First-principles data

Experimentally, Fe (Im-3m) has a C12 of 135 GPa (α, single crystal, 298 K), a C44 of 116 GPa (α, 298 K), an ordered moment of 2.22 μB (bcc, for Fe, polarised neutron diffraction), a Poisson's ratio of 0.28 (α, bcc), a longitudinal speed of sound of 5900 m/s, or 5.9 km/s (298 K) and a transverse speed of sound of 3.24 km/s (polycrystal, 295 K).
Q: What does optB86b-vdW give for bcc Fe?
A: The elastic stiffness coefficient c12 is 164.1 GPa, the elastic stiffness coefficient c44 is 116.0 GPa, the largest single-site spin moment (m_max) is 2.115 μ_B, the Hill-averaged Poisson ratio is 0.303, the isotropic aggregate VP is 6.370 km s⁻¹ and the polycrystalline transverse sound velocity is 3.384 km s⁻¹.

Measurements on Co (Fm-3m) find a C12 of 160 GPa (298 K), a C44 of 92 GPa (298 K) and a Poisson's ratio of 0.337 (β (fcc), 298 K). Measurements on Co (P63/mmc) find a longitudinal speed of sound of 5.73 km/s (polycrystal) and a transverse speed of sound of 3000 m/s, or 3 km/s. Measurements on Co (cubic close-packed (fcc), nanocrystalline, Fm-3m) find an ordered moment of 1.8 μB (film, 21.6 nm, for Co, 300 K, SQUID magnetometry).
Q: What does PBEsol give for face-centered cubic Co?
A: The elastic stiffness coefficient c12 is 202.3 GPa, the elastic stiffness coefficient c44 is 168.0 GPa, the largest single-site spin moment (m_max) is 1.581 μ_B, the Hill-averaged Poisson ratio is 0.295, the isotropic aggregate VP is 6.566 km s⁻¹ and the polycrystalline transverse sound velocity is 3.543 km s⁻¹.

Experimentally, Ni (Fm-3m) has a C12 of 154.9 GPa (fcc, 298 K), a C44 of 124 GPa (298 K) and an ordered moment of 0.62 μB (for Ni, neutron scattering).
Q: What does LDA give for Ni?
A: The elastic stiffness coefficient c12 is 208.7 GPa, the elastic stiffness coefficient c44 is 157.9 GPa and the largest single-site spin moment (m_max) is 0.639 μ_B.

As measured, MnTe (NiAs type, P63/mmc) has an ordered moment of 5 μB (for Mn). As measured, MnTe (hexagonal, P63/mmc) has a longitudinal speed of sound of 3.32 km/s (306 K, in 40 kOe magnetic field) and a transverse speed of sound of 1.83 km/s (81 K, in 40 kOe magnetic field).
Q: What does PBE give for NaCl-type MnTe (remark: not the ground state)?
A: The elastic stiffness coefficient c12 is 16.51 GPa, the elastic stiffness coefficient c44 is 22.73 GPa, the largest single-site spin moment (m_max) is 4.237 μ_B, the Hill-averaged Poisson ratio is 0.232, the isotropic aggregate VP is 3.647 km s⁻¹ and the polycrystalline transverse sound velocity is 2.154 km s⁻¹.

Task: estimate the PBE result for CoCdO2 (space group P-4m2, #115) (remark: not the ground state).
Answer: elastic stiffness coefficient c12 107.2 GPa, elastic stiffness coefficient c13 113.0 GPa, elastic stiffness coefficient c33 107.5 GPa, elastic stiffness coefficient c44 19.34 GPa, largest single-site spin moment (m_max) 2.590 μ_B and Hill-averaged Poisson ratio 0.439

In the lab, MnS (Fm-3m) shows a C12 of 74 GPa (NaCl structure), a C44 of 52 GPa (NaCl structure) and an ordered moment of 5 μB (α, for Mn, low temperature, neutron diffraction).
Task: estimate the WC result for α-MnS (remark: not the ground state).
Answer: elastic stiffness coefficient c12 19.15 GPa, elastic stiffness coefficient c44 28.97 GPa, largest single-site spin moment (m_max) 4.125 μ_B, Hill-averaged Poisson ratio 0.240, isotropic aggregate VP 5.117 km s⁻¹ and polycrystalline transverse sound velocity 2.993 km s⁻¹

Q: What does PBEsol give for AlAuFeMn (space group F-43m, #216) (in the MnFeNiAl lattice)?
A: The elastic stiffness coefficient c12 is 345.9 GPa, the elastic stiffness coefficient c44 is 181.4 GPa, the largest single-site spin moment (m_max) is 2.787 μ_B and the Hill-averaged Poisson ratio is 0.393.

Task: estimate the PBEsol result for CrTaC2 (space group R-3m, #166).
Answer: elastic stiffness coefficient c12 180.3 GPa, elastic stiffness coefficient c13 176.6 GPa, elastic stiffness coefficient c33 510.8 GPa, elastic stiffness coefficient c44 232.9 GPa and largest single-site spin moment (m_max) 1.483 μ_B

Q: What does LDA give for NiPd3 (space group Pm-3m)?
A: The elastic stiffness coefficient c12 is 203.1 GPa, the elastic stiffness coefficient c44 is 102.4 GPa, the largest single-site spin moment (m_max) is 0.756 μ_B, the Hill-averaged Poisson ratio is 0.360, the isotropic aggregate VP is 5.248 km s⁻¹ and the polycrystalline transverse sound velocity is 2.458 km s⁻¹.

Experimentally, Fe3Si (DO3 ordered, Fm-3m) has an ordered moment of 1.35 μB (for Fe, polarized neutron diffraction).
Q: What does vdW-DF-C09 give for Fe3Si (space group Pm-3m, #221)?
A: The elastic stiffness coefficient c12 is 215.0 GPa, the elastic stiffness coefficient c44 is 116.2 GPa, the largest single-site spin moment (m_max) is 2.078 μ_B and the Hill-averaged Poisson ratio is 0.372.

Q: What does PBEsol give for Al2AgCo (space group P4/mmm, #123)?
A: The elastic stiffness coefficient c12 is 79.77 GPa, the elastic stiffness coefficient c13 is 115.4 GPa, the elastic stiffness coefficient c33 is 152.8 GPa, the elastic stiffness coefficient c44 is 78.21 GPa, the largest single-site spin moment (m_max) is 0.503 μ_B and the Hill-averaged Poisson ratio is 0.299.

In the lab, CrN (Fm-3m) shows an ordered moment of 2.4 μB (for Cr, in the orthorhombic phase below the Néel point, by neutron diffraction). In the lab, CrN (Fm-3m) shows a Poisson's ratio of 0.22 (film).
Task: estimate the PBEsol result for cubic CrN (remark: not the ground state).
Answer: elastic stiffness coefficient c12 105.8 GPa, elastic stiffness coefficient c44 68.91 GPa, largest single-site spin moment (m_max) 1.737 μ_B, Hill-averaged Poisson ratio 0.303, isotropic aggregate VP 7.364 km s⁻¹ and polycrystalline transverse sound velocity 3.917 km s⁻¹

Measurements on GeO2 (P42/mnm) find a C12 of 188.2 GPa (rutile structure, 298 K), a Poisson's ratio of 0.26 (tetragonal) and a longitudinal speed of sound of 8.56 km/s (rutile, 293 K, Hill average of single-crystal elastic constants, ultrasonic pulse).
Task: estimate the PBEsol result for argutite (GeO2) (remark: doubtful).
Answer: elastic stiffness coefficient c12 189.9 GPa, Hill-averaged Poisson ratio 0.266 and isotropic aggregate VP 8.296 km s⁻¹

Experimentally, unstrained Pt3Fe (Cu3Au type, Pm-3m) has an ordered moment of 3.3 μB (for Fe, 0 K, saturation moment).
Q: What does PBE give for Pt3Fe (space group Pm-3m) (on the lattice of Ni3Fe)?
A: The elastic stiffness coefficient c12 is 695.8 GPa, the elastic stiffness coefficient c44 is 378.0 GPa, the largest single-site spin moment (m_max) is 2.440 μ_B, the Hill-averaged Poisson ratio is 0.348, the isotropic aggregate VP is 6.990 km s⁻¹ and the polycrystalline transverse sound velocity is 3.374 km s⁻¹.

In experiments on Ni3Fe (Pm-3m), the C12 is 148 GPa (298 K), the C44 is 124 GPa (298 K) and the ordered moment is 3.1 μB (single crystal, for Fe, 300 K, atomically ordered, neutron scattering).
Task: estimate the r2SCAN result for L12 Ni3Fe (space group Pm-3m, #221).
Answer: elastic stiffness coefficient c12 167.7 GPa, elastic stiffness coefficient c44 142.3 GPa, largest single-site spin moment (m_max) 3.163 μ_B, Hill-averaged Poisson ratio 0.288, isotropic aggregate VP 6.280 km s⁻¹ and polycrystalline transverse sound velocity 3.425 km s⁻¹

When Fe0.5Ni0.5 (alloy, Fm-3m) is measured, the ordered moment is 2.54 μB (single crystal, for Fe, 300 K, disordered, neutron scattering).
Task: estimate the PBEsol result for L10 FeNi (space group P4/mmm, #123).
Answer: elastic stiffness coefficient c12 45.36 GPa, elastic stiffness coefficient c13 163.4 GPa, elastic stiffness coefficient c33 336.5 GPa, elastic stiffness coefficient c44 142.9 GPa, largest single-site spin moment (m_max) 2.535 μ_B and Hill-averaged Poisson ratio 0.288

Task: estimate the PBE result for Co2MoTi (space group Fm-3m, #225).
Answer: elastic stiffness coefficient c12 166.8 GPa, elastic stiffness coefficient c44 91.32 GPa, largest single-site spin moment (m_max) 1.440 μ_B, Hill-averaged Poisson ratio 0.343, isotropic aggregate VP 5.996 km s⁻¹ and polycrystalline transverse sound velocity 2.931 km s⁻¹

As measured, CoFe (Pm-3m) has an ordered moment of 2.9 μB (for Fe, ordered alloy, neutron diffraction and magnetometer).
Task: estimate the PBEsol result for B2 CoFe (space group Pm-3m, #221).
Answer: elastic stiffness coefficient c12 177.7 GPa, elastic stiffness coefficient c44 143.6 GPa, largest single-site spin moment (m_max) 2.714 μ_B, Hill-averaged Poisson ratio 0.301, isotropic aggregate VP 6.317 km s⁻¹ and polycrystalline transverse sound velocity 3.370 km s⁻¹

Q: What does PBEsol give for AuHf (space group Pm-3m, #221) (remark: doubtful)?
A: The elastic stiffness coefficient c12 is 165.6 GPa.

Task: estimate the PBE result for ZnCoFe2 (space group P4/mmm, #123) (in the Fe2CoAl lattice).
Answer: elastic stiffness coefficient c12 171.4 GPa, elastic stiffness coefficient c13 135.2 GPa, elastic stiffness coefficient c33 228.8 GPa, elastic stiffness coefficient c44 110.9 GPa, largest single-site spin moment (m_max) 2.587 μ_B and Hill-averaged Poisson ratio 0.338

Measurements on FeRh (Pm-3m) find an ordered moment of 3 μB (CsCl structure, for Fe, neutron scattering).
Task: estimate the PBEsol result for B2 FeRh.
Answer: elastic stiffness coefficient c12 191.5 GPa, elastic stiffness coefficient c44 125.4 GPa, largest single-site spin moment (m_max) 3.126 μ_B, Hill-averaged Poisson ratio 0.328, isotropic aggregate VP 5.818 km s⁻¹ and polycrystalline transverse sound velocity 2.943 km s⁻¹

When unstrained CuMnSb (cubic half-Heusler, F-43m) is measured, the ordered moment is 3.9 μB (for Mn).
Task: estimate the r2SCAN result for CuMnSb (space group F-43m, #216) (in the MnPtSb lattice).
Answer: elastic stiffness coefficient c12 46.30 GPa, elastic stiffness coefficient c44 41.99 GPa, largest single-site spin moment (m_max) 4.338 μ_B, Hill-averaged Poisson ratio 0.274, isotropic aggregate VP 3.958 km s⁻¹ and polycrystalline transverse sound velocity 2.208 km s⁻¹

Task: estimate the WC result for FeMn (space group Pm-3m, #221).
Answer: elastic stiffness coefficient c12 220.7 GPa, elastic stiffness coefficient c44 174.0 GPa, largest single-site spin moment (m_max) 1.668 μ_B, Hill-averaged Poisson ratio 0.313, isotropic aggregate VP 6.885 km s⁻¹ and polycrystalline transverse sound velocity 3.590 km s⁻¹

In the lab, MnPt (P4/mmm) shows an ordered moment of 4.3 μB (for Mn, atomically ordered).
Task: estimate the PBEsol result for MnPt (space group P4/mmm) (remark: not the ground state).
Answer: elastic stiffness coefficient c12 77.81 GPa, elastic stiffness coefficient c13 167.9 GPa, elastic stiffness coefficient c33 257.7 GPa, elastic stiffness coefficient c44 114.3 GPa, largest single-site spin moment (m_max) 3.731 μ_B and Hill-averaged Poisson ratio 0.312

Q: What does r2SCAN give for TlMn2V (space group Fm-3m, #225) (remark: doubtful)?
A: The elastic stiffness coefficient c12 is 84.34 GPa, the elastic stiffness coefficient c44 is 68.17 GPa, the largest single-site spin moment (m_max) is 3.828 μ_B, the Hill-averaged Poisson ratio is 0.360, the isotropic aggregate VP is 3.688 km s⁻¹ and the polycrystalline transverse sound velocity is 1.723 km s⁻¹.

Task: estimate the PBE+D3(BJ) result for SnCuO2 (space group I4mm, #107).
Answer: elastic stiffness coefficient c12 108.5 GPa, elastic stiffness coefficient c13 55.87 GPa, elastic stiffness coefficient c33 111.8 GPa, elastic stiffness coefficient c44 11.61 GPa, Hill-averaged Poisson ratio 0.382 and isotropic aggregate VP 4.553 km s⁻¹

Experimentally, unstrained MnCo2Ga (L21, Fm-3m) has an ordered moment of 3 μB (for Mn).
Q: What does PBEsol give for MnCo2Ga (space group Fm-3m) (on the lattice of MnCo2Sb)?
A: The elastic stiffness coefficient c12 is 70.39 GPa, the elastic stiffness coefficient c44 is 92.08 GPa, the largest single-site spin moment (m_max) is 2.977 μ_B, the Hill-averaged Poisson ratio is 0.236, the isotropic aggregate VP is 4.615 km s⁻¹ and the polycrystalline transverse sound velocity is 2.713 km s⁻¹.

Q: What does PBEsol give for RuZrN2 (space group P4/mmm, #123) (in the ZrCrN2 lattice)?
A: The elastic stiffness coefficient c12 is 341.8 GPa, the elastic stiffness coefficient c13 is 150.5 GPa, the elastic stiffness coefficient c33 is 685.4 GPa, the elastic stiffness coefficient c44 is 35.70 GPa, the largest single-site spin moment (m_max) is 0.311 μ_B and the Hill-averaged Poisson ratio is 0.372.